crystal; symmetry; system; observed; functional; remark; result
W3MoSe6Te2; Pm; -; -; SevenNet-l3i5+D3(BJ) (machine-learned potential); without LO-TO splitting; ω_max(Γ) 315 cm⁻¹
SiGe5N8; Pm; -3% biaxial strain in the (001) plane; -; BLYP; -; computed band gap Eg 2.80 eV
WMoS2Se2; R3m; at 2 GPa; -; PBE+D3(BJ); without LO-TO splitting; ω_max(Γ) 446 cm⁻¹
LiAgCl2; P4/mmm; -; -; optB88-vdW; -; CBM effective mass 0.34 m_0
copper(II) oxide; P42/mmc; +1.5% biaxial strain in the (001) plane, other dimensions held; unstrained CuO (monoclinic (tenorite), C2/c): highest zone-centre phonon 625 cm⁻¹ (powder, 300 K, Raman spectroscopy); LDA; without LO-TO splitting; ω_max(Γ) 549 cm⁻¹
CuGaSiO4; Cc; +1% biaxial strain in the (001) plane, other dimensions held; -; r2SCAN; -; computed band gap Eg 0.97 eV
ZrTiN2; P4/mmm; -; -; PBE; -; "density of states within about 0.2 eV of the Fermi energy 0.424 states/eV per atom; mean Fermi speed 7.204 10⁵ m/s; relative energy vs. the P-6m2 polymorph -64.16 meV per atom"
CdHgTe2; P3m1; at 1 GPa; -; PBE; -; mean atomic volume 35.4 A^3/atom
ZrAu; Pm-3m; -; -; LDA; -; mean atomic volume 19.0 A^3/atom
HfTa2Nb3C6; Cm; -3% biaxial strain in the (100) plane; -; PBE; -; density of states within about 0.4 eV of the Fermi energy 0.316 states/eV per atom
Cu3Ag3Sn2; P4mm; -; -; RPBE; doubtful: it includes the strain energy of another functional's geometry; enthalpy of formation 0.12 eV atom⁻¹
manganese monoxide; I-4m2; on the lattice of CoO; -; PBE; doubtful; density of states within about 0.4 eV of the Fermi energy 0.076 states/eV per atom
Re; Fm-3m; -; Re (phase not stated): band gap 0 eV (a metal, no gap); optB88-vdW; -; computed band gap Eg 0.00 eV
InAlP2; P3m1; -; -; PBEsol; -; "directionally averaged hole effective mass (harmonic mean) 0.310 m_0; Voigt–Reuss–Hill shear modulus 36.97 GPa; polycrystalline Young's modulus (Hill) 95.39 GPa; C11 128.5 GPa; C12 53.97 GPa"
Bi2ScIn3N6; C2; -; -; PBEsol; -; mean atomic volume 13.8 A^3/atom
SnGe4Si; P3m1; -2.25% biaxial strain in the (11-20) plane; -; PBE; -; "ΔE vs. the undeformed cell 10.28 meV per atom; ⟨σ∥⟩ (tension positive) -3.002 GPa"
AlGeSiO6; P2; -; -; LDA; -; "minimum first-shell distance around Ge 1.724 Å; longest Ge bond length in the first coordination shell 1.747 Å"
AsMn2SbO6; R3m; -; -; LDA+U; -; magnetic moment 0.80 μB per atom
LiNaO; I4/mmm; -; -; PBE; -; enthalpy of formation -1.34 eV atom⁻¹
ThGa2; P6/mmm; -0.75% biaxial strain in the (0001) plane; unstrained ThGa2 (P6/mmm): a = 4.249, c = 4.253 Å (diffraction); PBEsol; -; "unit-cell edge length a 4.188 Å; c-axis lattice parameter 4.224 Å; density ρ 9.613 g/cc; avg. NN distance rNN 2.682 Å; minimum first-shell distance around Ga 2.418 Å; longest Ga bond length in the first coordination shell 2.418 Å"
tetragonal strontium hafnium oxide; -; -; -; SevenNet-0 (machine-learned potential); -; mean atomic volume 13.9 A^3/atom
MgZn3S4; Pm-3m; -; -; LDA; -; mean atomic volume 15.8 A^3/atom
K2TaNbO6; P4/mmm; +5.4% shear strain between [001] and [100]; -; LDA; doubtful; CBM effective mass 0.39 m_0
In2TeSe; R3m; -; -; PBE+D3(BJ); -; C44 11.04 GPa